DFT-PBEsol gives SrCu2SiS4 (space group I-42m) (+1.2% biaxial strain in the (001) plane) (remark: without LO-TO splitting) a top optical phonon of 511 cm⁻¹.
MS-B86bl predicts that BeMg3S4 (space group I-42m) has an energy of formation of -1.32 eV per atom.
mTASK gives Rb2VBr4I2 (space group C2/m, no. 12) a net moment of 0.11 μB per atom.
r2SCAN+D4 predicts that Ca6Te2S3Se (space group C2) (on the lattice of Sr6Te2S3Se) has a mean electronic relative permittivity of 4.859 and a long-wavelength refractive index (mean over directions) of 2.204.
DFT-r2SCAN gives GaAl2N3 (space group Cc) a lattice constant a of 5.403 Å, a lattice constant b of 9.359 Å, a lattice constant c of 5.404 Å, a density of 4.273 g/cm³, a mean distance to the nearest neighbour of 1.897 Å and a β of the conventional cell of 109.5 °.
DFT-PBEsol gives LiBC4P4 (space group P-43m, no. 215) a volume of 27.8 Å³ per atom.
DFT-r2SCAN gives RbMgAgTe2 (space group I-4m2) (+0.5% uniaxial strain along [001]) (remark: doubtful: two programs disagree under PBEsol) a birefringence (extraordinary less ordinary index) of -0.153.
HSE12 gives MoPt2-type WPt2 (+3% (001) biaxial strain) a volume of 15.6 Å³ per atom.
GW (G₀W₀@PBE) predicts that Ba2H3Br (space group P-3m1) has a calculated band gap of 3.61 eV.
DFT-PBEsol predicts that Al4PAs3 (space group Pmm2, no. 25) (-1.5% uniaxial strain parallel to [001]) has a lowest optical phonon at the zone centre (negative if imaginary) of 85.32 cm⁻¹, a mean lattice thermal conductivity at 300 K of 42.92 W/(m K) and a mean lattice thermal conductivity at 300 K with a single isotope of each element of 42.92 W/(m K).
PBE0 gives Al2S2IBr (space group P1, no. 1) a calculated band gap of 3.53 eV.
DFT-r2SCAN gives MnFeNiGa (space group F-43m, no. 216) (5 GPa) a net moment of 1.03 μB per atom. Measurements on MnFeNiGa (F-43m) at ambient pressure find a saturation moment per atom of 0.8625 μB (5 K, SQUID magnetometry).
GFN1-xTB (tight binding) gives PbGe8Si3 (space group P3m1, no. 156) (+2.25% shear, axes [1-100] and [11-20]) a lowest optical phonon at the zone centre (negative if imaginary) of 19.77 cm⁻¹.
MS1 predicts that CsAg2Cl3 (space group Immm, no. 71) has an energy of formation of -1.00 eV per atom.
HISS predicts that WCo5 (space group P-62m) (on the lattice of CuCo5) (remark: doubtful: the cell isn't fully relaxed) has a net moment of 1.48 μB per atom.
DFT-HSE06 predicts that Ti2V3CN4 (space group P-6m2) has a calculated band gap of 0.00 eV.
MACE-MPA-0 (machine-learned potential) gives MgCdCuInSe4 (space group Cm, no. 8) a bulk modulus of 43 GPa.
DFT-PBEsol predicts that Cs4BaSr3Bi4 (space group I-42m) has an energy of formation of -0.73 eV per atom.
DFT-PBEsol predicts that Ir2Ni (space group P-3m1) (+1% uniaxial strain along [11-20]) has a volume of 13.1 Å³ per atom.
DFT-HSE06 predicts that Pb5Se3Te2 (space group Immm, no. 71) has a calculated smallest direct gap of 0.830 eV.
DFT-PBEsol gives NbRu2 (space group P63/mmc, no. 194) a resistivity times mean free path, ρλ (in the basal plane) of 5.651 10⁻¹⁶ Ω m², a resistivity times mean free path, ρλ (along c) of 8.738 10⁻¹⁶ Ω m², a Poisson's ratio (Hill average) of 0.373, a longitudinal speed of sound in a polycrystal of 5.738 km/s, a transverse speed of sound in a polycrystal of 2.585 km/s and an elastic Debye temperature of 354.5 K.
DFT-r2SCAN gives HfTi2GeC4 (space group P3m1) (remark: without LO-TO splitting) a top optical phonon of 728 cm⁻¹.
DFT (LDA) predicts that MoRhCu (space group Imm2, no. 44) has a volume of 13.1 Å³ per atom.
DFT-PBEsol predicts that KLiBe2Bi2 (space group P-3m1, no. 164) (remark: doubtful: two programs disagree under PBEsol) has a calculated band gap of 0.37 eV.